How well do first-principles methods describe LiNb3O8 (P21/c)?

### Volume
| source | value | notes |
|---|---|---|
| B3LYP | 11.83 Å³/atom | calculated |
| RPBE | 12.33 Å³/atom | calculated |
| revPBE | 12.22 Å³/atom | calculated |
| r2SCAN0 | 11.24 Å³/atom | calculated |
| GGA-PBEsol | 11.39 Å³/atom | calculated |
| r2SCAN+rVV10 | 11.32 Å³/atom | calculated |
| GGA-PBE | 11.85 Å³/atom | calculated |
| PBE0 | 11.43 Å³/atom | calculated |
| r²SCAN | 11.48 Å³/atom | calculated |
| HSE | 11.44 Å³/atom | calculated |
| r2SCANh | 11.38 Å³/atom | calculated |
| BLYP | 12.31 Å³/atom | calculated |
| LDA | 11 Å³/atom | calculated |
| revPBE+D3 | 11.44 Å³/atom | calculated |
| measured | 11.40 Å³/atom | diffraction |
| measured | 11.39 Å³/atom | diffraction |

### Static dielectric constant
| source | value | notes |
|---|---|---|
| r2SCAN0 | 32.8 | calculated |
| GGA-PBEsol | 35.62 | calculated |
| GGA-PBE | 38.1 | calculated |
| HSE | 35 | calculated |
| RPBE | 39.6 | calculated |
| PBE0 | 34.8 | calculated |
| revPBE | 39.3 | calculated |
| r2SCAN+rVV10 | 33.3 | calculated |
| r²SCAN | 34.4 | calculated |
| r2SCAN+D4 | 33.8 | calculated |
| r2SCANh | 33.6 | calculated |
| LDA | 33.5 | calculated |
| PBE+D3 | 35.9 | calculated |
| r2SCAN+D3 | 33.5 | calculated |
| measured | 34 | - |

### Band gap
| source | value | notes |
|---|---|---|
| AM05 | 3.15 eV | calculated |
| optB88-vdW | 3.18 eV | calculated |
| GW (G0W0 from r2SCAN) | 4.83 eV | calculated |
| r2SCAN+D3 | 3.62 eV | calculated |
| HSE | 4.64 eV | calculated |
| GGA-PBE | 3.16 eV | calculated |
| revPBE+D3 | 3.22 eV | calculated |
| GGA-PBEsol | 3.15 eV | calculated |
| HSEsol | 4.71 eV | calculated |
| r²SCAN | 3.60 eV | calculated |
| LDA | 3.16 eV | calculated |
| PBE0 | 5.49 eV | calculated |
| RPBE | 3.23 eV | calculated |
| G0W0 with spin-orbit coupling | 4.82 eV | calculated |
| measured | 3.76 eV | powder, diffuse reflectance |
| measured | 3.89 eV | powder, optical absorption edge |
| measured | 3.71 eV | powder, diffuse reflectance |